Compound; Space group; Method; Result; experiment
K5Sr2As3; I4/mmm; MACE-MPA-0 (machine-learned potential); lowest Γ-point phonon frequency excluding acoustic modes (imaginary reported as negative) 39.26 cm⁻¹; -
CsCl-type lithium bromide; -; PBE+D3(BJ); cell volume per atom 20.9 Å³/atom; LiBr (Fm-3m): volume = 20.81 Å³/atom (diffraction)